DFT results

When C2 Cl1 Sc3 (space group P-3m1, #164) is calculated with r2SCAN, the theoretical density is 3.58 g/cm³, the energy relative to competing phases is -62 meV per atom and the cohesive energy (E_coh) is 5.97 eV per atom.
When As1 Li8 Sn1 (space group R-3m, #166) is calculated with PBE, the total magnetic moment per atom is 0.00 μ_B/atom.
When KMnOF3 (space group Pmmm) is calculated with r2SCAN+U, the total magnetic moment per atom is 0.00 μ_B/atom.
When LiFe2F6 (space group P42nm) (element: Fe) is calculated with r2SCAN+U+V (U and V by linear response), the highest r2SCAN+U+V on-site magnetic moment is 4.10 μB.
We ran r2SCAN on B12 Co2 Ta5 (space group Immm, #71) and found that its total magnetic moment per atom is 0.00 μ_B/atom.
We ran HSE06 on La1 O8 Rb1 W2 (space group P4/nnc, #126) and found that its total magnetic moment per atom is 0.00 μ_B/atom.
We ran r2SCAN on Ag3Cu4F12 (space group I4mm) and found that its theoretical density is 5.64 g/cm³, its energy relative to competing phases is 79 meV per atom, its cohesive energy (E_coh) is 3.38 eV per atom and its electronic density of states at the Fermi level N(EF) is 0.13 per eV per atom.
We ran r2SCAN+rVV10 on Zn2(OH)4·5H2O (space group C2, #5) and found that its formation energy is -1.13 eV per atom.
We ran an optimally tuned hybrid with spin-orbit coupling on Li2WO4·H2O (space group P21, #4) and found that its calculated energy gap is 8.52 eV.
We ran r2SCAN+rVV10 on Br6 Cs2 K1 Sc1 (space group P21/c, #14) and found that its total magnetic moment per atom is 0.00 μ_B/atom.
When U2O3Cl4 (space group C2/m) is calculated with r2SCAN+rVV10, the largest atom-resolved magnetic moment is 0.89 μB, the μ0M is 0.00 T and the energy of the lowest non-ferromagnetic order relative to the ferromagnetic state is -12 meV per magnetic atom.
We ran HSE06 on zincblende BN and found that its calculated minimum vertical gap between the valence and conduction bands is 10.55 eV. Measurements on BN (hexagonal (layered), P63/mmc) find a smallest direct gap of 6.42 eV (film, 300 K, photocurrent excitation spectroscopy).